RbCuBr6 in P-1 was studied in r2SCAN+rVV10 shifted to the HSE06 gap, where its refractive index at 589 nm in a direction 29° from the b axis equals 2.00, its refractive index at 589 nm for light polarized at 39° to a equals 1.84 and its RI at 589 nm (20° from the c axis) equals 3.18.
Experimentally, WS2 (P63/mmc) has a refractive index of 3.75 (at 1550 nm, in the basal plane, spectroscopic ellipsometry) and a refractive index of 2.44 (layered, uniaxial, at 1550 nm, along c, spectroscopic ellipsometry). Within r2SCAN+rVV10 shifted to the HSE06 gap, tungstenite (WS2) in P63/mmc is found to have an ordinary index n_o at 589 nm (E ⊥ c) of 4.22 and an index of refraction for c-polarized light (589 nm) of 2.94.